DFT results

[DFT (PBE)] γ-TiCu (100) (P4/nmm, #129), 7.8 Å slab: average nearest-neighbor distance = 2.578 Å, film thickness (nucleus to nucleus) = 6.135 Å, minimum interatomic distance = 2.525 Å
[r2SCAN0+D4] α-quartz silica (0001), 9.1 Å slab: calculated smallest direct gap = 6.666 eV [experimental value: bulk SiO2 (P42/mnm): optical gap = 8.75 eV (single crystal, 290 K, optical absorption threshold)]
[DFT (PBEsol)] In2AlP3 (P3m1, #156), V_P^0 center (next to 4 In), simulation box of 24 atoms (remark: doubtful: the moment doesn't fit the electron count, so bands are partly filled on this k-mesh): cell spin magnetic moment = 0.721 μB, maximum site-projected spin moment = 0.109 μB
[DFT-LDA] In2SbBi (010) (P21/m, #11), 7.2 Å slab (remark: doubtful): electronic density of states near the Fermi level (within about 0.2 eV) = 0.517 states/eV per atom
[MACE-MPA-0 (machine-learned potential)] MgAu2PbSn2 (R3m): volume = 25.6 Å^3/atom
[PET-OMAD-S (machine-learned potential)] AgCu2Al3 (P2/m) (remark: without LO-TO splitting): highest-frequency Γ mode without LO–TO splitting = 320 cm-1
[DFT (PBE)] β-gallium oxide (C2/m, #12): unit-cell parameter a = 12.45 Å, b-axis length = 3.085 Å, c-axis length = 5.878 Å, density = 5.676 g/cm³, average nearest-neighbor distance = 1.889 Å, conventional unit cell angle β = 103.7 deg [experimental value: a = 12.214, b = 3.037, c = 5.798 Å (beta (monoclinic), on the paper's own axes), density = 5.88 g/cm³ (β, X-ray density)]
[SCAN] HfZrN2 (P4/mmm), neutral N vacancy (next to 4 Hf and 2 Zr), under -0.8% of biaxial strain in the (001) plane, 32-atom cell, from the pure elements (remark: doubtful: it includes the strain energy of another functional's geometry): formation enthalpy = 3.57 eV
[BLYP] rhombohedral LaAlO3 (R-3c): electron effective mass = 0.90 m₀
[DFT-LDA] α-lithium aluminate, V_Li^0 center, 64-atom supercell, elemental reference states (remark: doubtful: it includes the strain energy of another functional's geometry): formation enthalpy = 5.40 eV
[DFT (PBE)] Zr3RuW2Si3, (010)-oriented film, ~12 Å thick ({10-10} of the parent hexagonal lattice), outermost Si replaced by C: work function Φ = 3.49 eV
[DFT-LDA] CsMn2P2 (I4/mmm, #139): electronic density of states near the Fermi level (within about 0.4 eV) = 0.775 states/eV per atom, degree of spin polarisation around E_F = -54.65 %, maximum site-projected spin moment = 1.642 μB [experimental value: ordered moment = 2.94 μB (for Mn, at 3.5 K, by neutron diffraction, on a powder)]
[DFT (PBE)] rutile titanium dioxide (100) (P42/mnm, #136), 11.6 Å slab: surface formation energy = 0.65 J/m² [experimental value: TiO2 (rutile, P42/mnm): mean surface energy = 2.2 J/m² (calorimetry)]
[DFT (PBE)] WRuIr2O8 (Cmmm), neutral O vacancy (next to 2 Ir and 1 Ru), 24-atom cell: electronic density of states near the Fermi level (within about 0.4 eV) = 0.447 states/eV per atom
[r2SCAN+rVV10] ZrNI (zirconium nitride iodide) (R-3m, #166): electron effective mass = 0.84 m₀
[PBE+D3(BJ)] CdSnS2 (R3m, #160), nanosheet, 3 monolayers: cleavage energy = 0.42 J/m²
[DFT (PBE)] rutile vanadium dioxide (P42/mnm, #136), O_i^0 center, simulation box of 24 atoms: electronic density of states near the Fermi level (within about 0.4 eV) = 0.470 states/eV per atom, degree of spin polarisation around E_F = 84.66 %, cell spin magnetic moment = 7.997 μB, maximum site-projected spin moment = 1.138 μB
[optB88-vdW] WC-type molybdenum phosphide (11-20), 6.5 Å slab (remark: doubtful: it includes the strain energy of another functional's geometry): surface formation energy = 2.49 J/m²
[DFT (PBEsol)] PtNiGeSi (Pmn21, #31) (remark: without LO-TO splitting): highest-frequency Γ mode without LO–TO splitting = 446 cm-1
[DFT (r2SCAN)] RuCuAl (110) (F-43m, #216), 6.0 Å slab: average nearest-neighbor distance = 2.420 Å, film thickness (nucleus to nucleus) = 5.052 Å, minimum interatomic distance = 2.294 Å
[DFT (PBE)] Sc5InN6 (100) (C2/m, #12), 9.5 Å slab: calculated smallest direct gap = 0.897 eV
[MACE-MPA-0 (machine-learned potential)] SnGeSeTe (R3m, #160): bulk modulus B_0 = 28 GPa
[PBE+D2] VSeTe (P-3m1, #164), nanosheet, 3 monolayers: magnetic moment per atom = 0.29 μ_B/atom
[DFT-LDA] orthorhombic GeS (Pnma), sheet, 2 layers: calculated E_gap = 1.37 eV [experimental value: GeS (Pnma): band gap = 1.6 eV (nanostructure, 60 layers, absorption edge)]